formula; symmetry; method; remark; result; experiment
Cd3MnS3Se; Amm2; MACE-MPA-0 (machine-learned potential); -; volume 26 Å³/atom; -
SrMgAl3; I-4m2; HISS; without LO-TO splitting; maximum zone-center phonon frequency (no LO-TO splitting) 360 cm⁻¹; -
TiW3Co8; P-4m2; r2SCAN; -; "crystal density 12.02 g/cc; average nearest-neighbor distance ⟨dNN⟩ 2.479 Å; a-axis lattice constant 4.712 Å; lattice constant c 6.664 Å; ⟨dNN⟩ (Ti site, 16-fold coordination) 2.800 Å"; -
LaMgGa; P6_3/mmc; PBEsol; -; volume 25 Å³/atom; LaMgGa (P-62m): volume = 25.56 Å³/atom (diffraction)